Simulation summary

SevenNet-l3i5 (machine-learned potential) predicts that orthorhombic Pb<sub>3</sub>Se<sub>2</sub>Te (#71) has an atomic volume of 32 Å³/atom.
PBE predicts that B20 MnSi (P213) has an atomic volume of 12 Å³/atom. Experiment gives MnSi (P213) a volume of 11.84 Å³/atom (diffraction).
SevenNet-0 (machine-learned potential) gives L12 FeNi3 (Pm-3m) an atomic volume of 11 Å³/atom. Experiment gives it a volume of 11.14 Å³/atom (diffraction).
PBEsol gives tetragonal ordered Ba<sub>0.5</sub>Sr<sub>0.5</sub>HfO<sub>3</sub> (#123) an atomic volume of 14 Å³/atom.
PET-OMat-S+D3(BJ) (machine-learned potential) gives SnPt3S8 (P-3m1) an atomic volume of 19 Å³/atom.
PBEsol predicts that trigonal La<sub>2</sub>Pd<sub>3</sub>PtGa<sub>3</sub>Al<sub>3</sub> (#156) has an atomic volume of 18 Å³/atom.
GFN1-xTB (tight binding) predicts that SiC (Ama2) (remark: doubtful: it relaxed to a cell whose proportions differ from the given one's by over 8%) has an atomic volume of 12 Å³/atom. Experiment gives SiC (R3m) a volume of 10.36 Å³/atom (diffraction).
r2SCAN gives rhombohedral ordered Cd<sub>0.5</sub>Hg<sub>0.5</sub>S<sub>0.5</sub>Te<sub>0.5</sub> (#160) an atomic volume of 30 Å³/atom.
SevenNet-l3i5+D3(BJ) (machine-learned potential) predicts that Bi3SbO4Br4 (I4mm) has an atomic volume of 20 Å³/atom.
SevenNet-l3i5 (machine-learned potential) predicts that rock salt indium(III) nitride has an atomic volume of 13 Å³/atom. When InN (P63mc) is measured, the volume is 15.39 Å³/atom (diffraction).
MACE-MPA-0+D3(BJ) (machine-learned potential) gives Sn4SiGe3O16 (Pmm2) an atomic volume of 11 Å³/atom.
EAM (force field) predicts that tetragonal Ta<sub>8</sub>Co<sub>3</sub>Ni (#89) has an atomic volume of 16 Å³/atom.
PET-MAD-S 1.6 (machine-learned potential) gives tetragonal PtCdInZn (#99) an atomic volume of 18 Å³/atom.
rev-vdW-DF2 predicts that tetragonal SiWO<sub>4</sub> (#115) has an atomic volume of 12 Å³/atom.
PBE predicts that monoclinic ordered Al<sub>0.5</sub>In<sub>0.5</sub>P<sub>0.5</sub>As<sub>0.5</sub> (#8) has an atomic volume of 25 Å³/atom.
PET-MAD-S 1.6+D3(BJ) (machine-learned potential) predicts that GaAlAs2 (Cm) has an atomic volume of 23 Å³/atom.
PBE predicts that orthorhombic LiC (#71) has an atomic volume of 12 Å³/atom. In experiments on LiC (Immm), the volume is 11.99 Å³/atom (diffraction).
SevenNet-0 (machine-learned potential) gives GeSiCSn (Cm) an atomic volume of 18 Å³/atom.
PBEsol predicts that tetragonal GeC<sub>3</sub>Si<sub>12</sub> (#119) has an atomic volume of 16 Å³/atom.
PBEsol gives MoSi2-type AlAu<sub>2</sub> an atomic volume of 16 Å³/atom.
r²SCAN+D3(BJ) predicts that trigonal H<sub>2</sub>CdO<sub>2</sub> (#164) has an atomic volume of 10 Å³/atom. When H2CdO2 (Cm) is measured, the volume is 9.85 Å³/atom (diffraction).
PBEsol gives orthorhombic KNa<sub>2</sub>Cl<sub>3</sub> (#71) an atomic volume of 25 Å³/atom.
PBE gives tetragonal ScZrTiTaO<sub>8</sub> (#82) an atomic volume of 11 Å³/atom.
optB88-vdW predicts that orthorhombic LiSi<sub>2</sub>N<sub>3</sub> (#36) has an atomic volume of 10 Å³/atom.